Simulation summary

At the PBEsol level, matlockite-type BaFCl [P4/nmm] (pressurized to 1.5 GPa) shows an average volume per atom of 22 Å³/atom. In the lab, BaFCl (P4/nmm) at ambient pressure shows a volume of 23.25 Å³/atom (diffraction).